[DFT-PBE] Ba₄B₁₁O₂₀F (#36): lattice constant a = 19.071 Å, lattice constant b = 10.870 Å, lattice constant c = 8.745 Å [observed: a = 18.811, b = 10.715, c = 8.603 Å (296 K, diffraction, on the paper's own axes)]